Calculated properties

K2FeF5 (C2/m) was studied in PBE+U, where its largest spin moment on one atom equals 4.400 μB. Experimentally, K2FeF5 (Pna21) has an ordered moment of 3 μB (for Fe, neutron diffraction).

Within PBE+U, As$_2$FeLi$_2$O$_7$ (P$\bar{1}$) is found to have a largest spin moment on one atom of 3.750 μB.

Mn$_2$O$_6$TiZr (R3) (+0.75% isotropic strain within the (0001) plane) was studied in LAK, where its largest spin moment on one atom equals 4.437 μB.

Within hybrid DFT (HSE06), Br$_2$H$_4$MnO$_2$ (C2/m) (+2% axial strain in the [010] direction) (remark: not the ground state) is found to have a largest spin moment on one atom of 4.586 μB.

CuPVO4 (P21/c) was studied in DFT (r2SCAN), where its largest spin moment on one atom equals 2.630 μB.

FeGe$_2$MnO$_6$ (C2/c) was studied in DFT (r2SCAN), where its largest spin moment on one atom equals 4.540 μB.

CdCoO$_2$ (Pmmm) was studied in LDA (VWN), where its largest spin moment on one atom equals 2.436 μB.

Within DFT (PBEsol), HgMnSSe (Cm) is found to have a largest spin moment on one atom of 4.064 μB.

Within PBE+U, CdGd$_2$Rh$_2$Sn$_3$ (Cmcm) is found to have a largest spin moment on one atom of 6.920 μB.

Nb4VSe8 (P63/mmc) (at 4 GPa) was studied in hybrid DFT (HSE06), where its largest spin moment on one atom equals 1.853 μB.

Within DFT (PBEsol), As$_2$CrKS$_7$ (C2) (+2.4% isotropic strain within the (001) plane) is found to have a largest spin moment on one atom of 2.686 μB, an energy relative to the unstrained cell of 4.967 meV/atom and a mean in-plane stress, positive in tension of 1.375 GPa.

Within LDA+U, Ce$_2$NiO$_6$Zr (Fm$\bar{3}$m) is found to have a largest spin moment on one atom of 1.599 μB.

Within DFT (r2SCAN), Bi$_2$FeO$_6$Sc (R3) (+1% isotropic strain within the (0001) plane) (remark: not the ground state) is found to have a largest spin moment on one atom of 3.861 μB.

Within DFT (PBE), Mn$_8$TiZr$_3$ (P3m1) is found to have a largest spin moment on one atom of 1.330 μB.

Within DFT (PBEsol), MnZn4S5 (P3m1) (-2.4% biaxial strain in the (11-20) plane) is found to have a largest spin moment on one atom of 4.434 μB.

Within DFT (PBE), FePbGeTaO6 (F-43m) is found to have a largest spin moment on one atom of 4.003 μB.

Cs$_2$CuF$_6$ (Fm$\bar{3}$m) (-4.5% isotropic strain within the (001) plane) was studied in DFT (PBEsol), where its largest spin moment on one atom equals 0.439 μB and its mean in-plane stress, positive in tension equals -0.970 GPa.

CrAlO2Cl2 (Pmm2, No. 25) (+3% uniaxial strain along [010]) was studied in LDA+U, where its largest spin moment on one atom equals 2.894 μB, its energy relative to the unstrained cell equals 9.011 meV/atom and its uniaxial stress, positive in tension equals 6.386 GPa.

Within DFT (PBE), GeMn$_2$Ni$_2$Si (Pmc2$_1$) is found to have a largest spin moment on one atom of 2.900 μB.

rutile CoF$_2$ (+0.8% isotropic strain within the (001) plane) was studied in DFT (PBEsol), where its largest spin moment on one atom equals 2.537 μB, its energy relative to the unstrained cell equals 0.704 meV/atom and its mean in-plane stress, positive in tension equals 1.151 GPa. In experiments on unstrained CoF2 (P42/mnm), the ordered moment is 2.57 μB (for Co, at a low temperature).

Within PBE+U, Co$_3$Li$_3$MnO$_8$ (R$\bar{3}$m) is found to have a largest spin moment on one atom of 3.080 μB.

A sheet of Cr2F3Cl3 (+1.6% uniaxial strain in its plane, at right angles to a shortest lattice vector) was studied in DFT (PBEsol), where its largest spin moment on one atom equals 2.717 μB, its energy relative to the unstrained cell equals 1.027 meV/atom and its uniaxial stress, positive in tension equals 0.760 N/m.

F$_7$LiV$_2$ (C2/c) was studied in DFT (r2SCAN), where its largest spin moment on one atom equals 1.880 μB.

Within DFT (r2SCAN), Ti2CoSi (F-43m) is found to have a largest spin moment on one atom of 1.514 μB.

Ge$_4$Mn$_2$O$_{14}$Pb$_3$ (P321) was studied in DFT (r2SCAN), where its largest spin moment on one atom equals 3.630 μB.

MnSbSn (Fddd) was studied in DFT (PBE), where its largest spin moment on one atom equals 2.860 μB.

Fe$_2$O$_{14}$P$_4$Sr (P$\bar{1}$) (+1.5% isotropic strain within the (001) plane) was studied in vdW-DF-cx (remark: not the ground state), where its largest spin moment on one atom equals 4.090 μB.

KOSeTi (Pmm2) (+1.5% isotropic strain within the (100) plane) was studied in HSE03, where its largest spin moment on one atom equals 0.874 μB.

Mn3Al2VO8 (C2/m) was studied in PBE+U, where its largest spin moment on one atom equals 4.580 μB.

AgF$_8$FeRb$_4$ (C2/m) (+2% [010] uniaxial strain, lateral dimensions fixed) was studied in DFT (PBEsol) (remark: not the ground state), where its largest spin moment on one atom equals 3.697 μB, its energy relative to the unstrained cell equals 1.640 meV/atom and its uniaxial stress, positive in tension equals 1.367 GPa.

Within DFT (PBEsol), Co$_3$Cu$_3$Sb$_2$ (P4mm) is found to have a largest spin moment on one atom of 1.013 μB.

BaCrInO$_4$ (P$\bar{6}$) was studied in DFT (r2SCAN), where its largest spin moment on one atom equals 2.920 μB.